With SCAN+rVV10, we obtain for hexagonal zirconium monoxide a volume of 12.8 Å³ per atom. As measured, ZrO (Fm-3m) has a volume of 12.33 Å³/atom (diffraction).
Calculations on a (100) film of RhCo2Pt (about 7 Å thick, with Al for the outermost Co) with r²SCAN yield a work function of 4.79 eV.
Calculations on a neutral H interstitial in WMo3S6Se2 in Imm2 (24-atom cell) with GAM (remark: doubtful) yield a net spin moment of the cell of 0.013 μB and a largest spin moment on one atom of 0.006 μB.
Calculations on Pd substituting for Nb in A15 Nb3Si in Pm-3n (1 in 24) with LDA (remark: doubtful: it includes the strain energy of another functional's geometry) yield a substitution energy of -0.68 eV.